Calculated properties

Q: What does r²SCAN give for Al₂STe₂ in Imm2, orthorhombic?
A: The incompressibility is 26 GPa.

Q: What does LDA give for AlB2-type NbB₂?
A: The near-Fermi-level density of states (DOS, window half-width ≈ 0.2 eV) is 0.327 states/eV per atom and the Fermi-surface average of vF is 8.482 10⁵ m/s.

Q: What does LAK give for K2CP2 in C2/m?
A: The formation energy per atom is -0.32 eV per atom.

Task: estimate the TASK result for wurtzite MgSe in P6₃mc, hexagonal ([11-20] axis strained uniaxially by -2.25%).
Answer: calculated lowest direct bandgap 5.064 eV
As measured, unstrained MgSe (zinc blende, F-43m) has a band gap of 4.05 eV (300 K).

Q: What does r²SCAN give for Rb₂ZrClBr₅ in I4mm, tetragonal (remark: doubtful)?
A: The effective mass of electrons is 1.64 mₑ.

Task: estimate the rev-vdW-DF2 result for InSb₂Se₄ in C2/m, monoclinic (ordered, space group C2/m, 47% unlike pairs).
Answer: density 5.973 g/cm^3, average nearest-neighbor distance 2.800 Å, a-axis length 25.89 Å, unit-cell edge length b 4.108 Å, c 7.064 Å and angle between the a and c axes of the conventional cell 93.68 °

Task: estimate the r²SCAN+D3(BJ) result for C₁₈H₁₀Br₂N₂O₄ in P2₁/c, monoclinic.
Answer: volume 10.3 Å³/atom
In experiments on it, the volume is 11.17 Å³/atom (298 K, diffraction).

Task: estimate the r²SCAN result for SrY₂Te₄ in P2/m, monoclinic.
Answer: formation energy per atom -1.80 eV per atom

Q: What does AM05 give for Ni₂W₂Si₃Ge in P4mm, tetragonal?
A: The near-Fermi-level density of states (DOS, window half-width ≈ 0.2 eV) is 0.723 states/eV per atom.

Task: estimate the SG4 result for AgSbTe in Pnma, orthorhombic.
Answer: volume 31.8 Å³/atom

Q: What does r²SCAN+rVV10 give for C₄H₉PO₄S in Pc, monoclinic ([001] axis strained uniaxially by +3%) (remark: doubtful)?
A: The effective mass of electrons is 2.10 mₑ.

Task: estimate the HSE06 result for Mn₆GaGe in P-6m2, hexagonal.
Answer: near-Fermi-level density of states (DOS, window half-width ≈ 0.2 eV) 0.487 states/eV per atom, spin polarisation of the electronic states near the Fermi level -52.61 % and maximum local spin moment 4.296 μB

Q: What does PBEsol+DMFT give for MoTeSe in Pmn2₁, orthorhombic?
A: The calculated E_gap is 0.00 eV.

Task: estimate the MACE-MPA-0 (machine-learned potential) result for Ba2ZrSnO6 in P4/mmm.
Answer: formation energy per atom -2.86 eV per atom

Q: What does DD-RSH-CAM give for LiLa2O3H in Immm?
A: The calculated lowest direct bandgap is 4.673 eV.

Q: What does r²SCAN0 give for chalcopyrite-type ZnGeP₂?
A: The calculated lowest direct bandgap is 2.861 eV.
Experimentally, it has a smallest direct gap of 2.37 eV (chalcopyrite, 298 K).

Q: What does PBEsol give for BaZrSnO5 in C2/c?
A: The formation energy per atom is -2.69 eV per atom.

Q: What does PBEsol+U give for YI₃ in P6₃/m, hexagonal (lattice fixed to that of NpI₃)?
A: The min. optical phonon freq. at Γ (imag. as negative) is 50.65 cm⁻¹.

Task: estimate the LDA result for Ti₂Te₃ in R-3, rhombohedral.
Answer: near-Fermi-level density of states (DOS, window half-width ≈ 0.2 eV) 0.771 states/eV per atom

Q: What does r²SCAN give for V₄N in Pm-3m, cubic ((110) plane strained biaxially by -0.5%)?
A: The density is 6.039 g/cm^3, the average nearest-neighbor distance is 2.113 Å, the shortest V nearest-neighbour distance is 1.945 Å, the longest V–neighbour distance in the first coordination sphere is 2.799 Å and the strain component in the direction normal to (110) is 1.270 %.

Task: estimate the PBEsol result for Sr₂CaCoS₆ in P2₁/c, monoclinic (magnetic moments reversed on every other (001) plane).
Answer: net magnetization 0.00 μ_B/atom

Task: estimate the BLYP result for MgAlInHfO₆ in R3, rhombohedral (remark: doubtful: it includes the strain energy of another functional's geometry).
Answer: formation energy per atom -2.88 eV per atom

Task: estimate the EAM (force field) result for TiW₂Al₅ in P4/mmm, tetragonal.
Answer: min. optical phonon freq. at Γ (imag. as negative) 65.38 cm⁻¹

Task: estimate the PBEsol result for β-Li₃PO₄ ([100] axis strained uniaxially by -1%).
Answer: min. optical phonon freq. at Γ (imag. as negative) 154.5 cm⁻¹, mean high-frequency relative permittivity 2.576 and orientationally averaged refractive index in the long-wavelength limit 1.605
When unstrained Li3PO4 (lithiophosphate, Pmn21) is measured, the refractive index is 1.55 (at 589 nm, least principal value).

Task: estimate the SevenNet-l3i5 (machine-learned potential) result for ε-Ti₂N in P4₂/mnm, tetragonal ((110) plane strained biaxially by +2.4%).
Answer: volume 12.8 Å³/atom
In the lab, unstrained Ti2N (P42/mnm) shows a volume of 12.37 Å³/atom (diffraction).

Q: What does PBEsol give for CuAu-ordered Ga₂PAs in P-4m2, tetragonal ((001) plane strained biaxially by +2%) (remark: doubtful)?
A: The orientationally averaged refractive index in the long-wavelength limit is 3.579.

Task: estimate the r²SCAN0 result for Zn₄HgSeTe₄ in P1, triclinic ((001) plane strained biaxially by +0.8%).
Answer: calculated E_gap 2.41 eV

Q: What does MACE-MPA-0 (machine-learned potential) give for CrPt₆Al in P4/mmm, tetragonal?
A: The incompressibility is 233 GPa.

Q: What does PBE0 give for LuSeO3F in P-1?
A: The calculated E_gap is 6.44 eV.

Q: What does LDA give for BeMnTe2 in I-42d (remark: doubtful)?
A: The effective mass of electrons is 2.34 mₑ.

Q: What does PBEsol give for Na₃Mn₂BiO₆ in C2, monoclinic?
A: The effective mass of electrons is 1.62 mₑ.

Task: estimate the r²SCAN result for TaFePt₂ in I4/mmm, tetragonal (parallel spins).
Answer: spin polarisation of the electronic states near the Fermi level -48.57 % and maximum local spin moment 2.859 μB